Calculated properties

Q: What does SCAN+rVV10 give for In2Ge2O7 in Fd-3m (+0.75% biaxial strain in the (111) plane)?
A: The computed min. direct gap is 1.986 eV.
Measurements on unstrained In2Ge2O7 (C2/m) find a band gap of 4.43 eV.

Task: estimate the PET-OMAD-S (machine-learned potential) result for ZnAg4Sc5 in P4/mmm (-3% uniaxial strain along [110]).
Answer: strain-induced change in total energy 4.789 meV/atom and uniaxial tensile stress (negative in compression) -2.624 GPa

Q: What does vdW-DF give for AlNi2NaSe4 in I-42m?
A: The ΔHf is -0.52 eV per atom.

Q: What does DFT-r2SCAN give for MgCaO4 in P2_1/c (P-1 order with 67% unlike pairs)?
A: The energy difference ΔE with respect to the P21/c ordered configuration is -0.010 meV/atom.

Q: What does DFT-PBEsol give for Sn4Ge5Si5 in R3m?
A: The average volume per atom is 25.0 Å³/atom.

Task: estimate the AM05 result for Pb7STe6 in C2/m (remark: doubtful: it includes the strain energy of another functional's geometry).
Answer: ΔHf -0.38 eV per atom

Q: What does AM05 give for Al8NiCoRh6 in I4/mmm (+1.5% biaxial strain in the (001) plane)?
A: The computed energy gap is 0.00 eV.

Task: estimate the DFT-HSE06 result for PbBi2S4 in R-3m (-3% biaxial strain in the (0001) plane, other dimensions held).
Answer: computed energy gap 1.22 eV

Task: estimate the DFT-PBEsol result for NiCuSrP2 in F222 (F222 order).
Answer: average volume per atom 15.4 Å³/atom

Q: What does DFT-r2SCAN give for RuIr3Se8 in R-3?
A: The average volume per atom is 18.3 Å³/atom.

Task: estimate the DFT-PBEsol result for Zn4Hg3CdS8 in P3m1.
Answer: average volume per atom 22.1 Å³/atom

Task: estimate the DFT (LDA) result for CoCl2 in Fm-3m (remark: not the ground state).
Answer: computed energy gap 0.26 eV
In experiments on CoCl2 (R-3m), the optical gap is 3.35 eV (single crystal, charge-transfer absorption edge).

Q: What does r2SCAN+D3(BJ) give for TiSnBr6 in C2/m (remark: doubtful)?
A: The electron band mass is 0.86 m_e.

Task: estimate the DFT-r2SCAN result for AgGdSe2 in I4_1md (at 1.5 GPa).
Answer: average volume per atom 24.2 Å³/atom

Task: estimate the DFT-PBEsol result for CdCu2SiSe4 in Ama2.
Answer: ΔHf -0.26 eV per atom

Task: estimate the DFT-PBEsol result for Ag4Pd2Ti in C2/m (at 10 GPa).
Answer: density of electronic states g(E) within roughly 0.2 eV on either side of the Fermi level 0.461 states/eV per atom